First-principles data

Ge4Si3 (No. 160) by PET-MAD-S 1.6 (machine-learned potential) => volume 21.6 Å³ per atom
SrCaTi2O6 (No. 121) by rigid-ion Morse (force field) (remark: without LO-TO splitting) => highest zone-center phonon 881 cm⁻¹
Fe4O3F5 (No. 38) by DFT (PBE) (remark: doubtful) => density of states within about 0.4 eV of the Fermi level 0.351 states/eV per atom, spin polarisation near the Fermi level -6.50 %
NbV2O6 (P-3m1) by DFT (PBE) => volume 9.6 Å³ per atom
trigonal tellurium, at 3 GPa by PBE+D3(BJ) => change in volume -6.380 %
zirconium diselenide (ZrSe2) (No. 164) by HSE06 hybrid DFT (remark: doubtful: the step to a band edge, which was taken from another method's bands, may not hold here) => calculated smallest direct gap 1.689 eV; vs measured: smallest direct gap = 1.61 eV
VNbS4 (Cmmm), +2% biaxial strain in the (001) plane by DFT (PBE) => volume 19.8 Å³ per atom
rubidium molybdate (Rb2MoO4) (No. 12), uniaxial strain ε = +2.25% along [100] by PET-OMAD-S (machine-learned potential) => energy relative to the unstrained cell 1.039 meV/atom, uniaxial stress, positive in tension 0.719 GPa
CoCdCr4O8 (No. 216), in the CoZnCr4O8 lattice by DFT (PBEsol) => calculated band gap 0.00 eV
Ba2HfTe4 (No. 139), ε_biax = +2.4% in the (001) plane by DFT (PBEsol) (remark: doubtful) => density of states within about 0.2 eV of the Fermi level 0.117 states/eV per atom
Ta3AlC2 MAX phase, uniaxial strain ε = +2% along [0001] by DFT (PBEsol) => volume 13.2 Å³ per atom; vs measured: unstrained Ta3AlC2 (P63/mmc): volume = 13.18 Å³/atom (293 K, diffraction)
AlCu2InO4 (No. 164) by DFT (PBEsol) (remark: doubtful) => hole mass (harmonic mean over directions) 1.204 m_e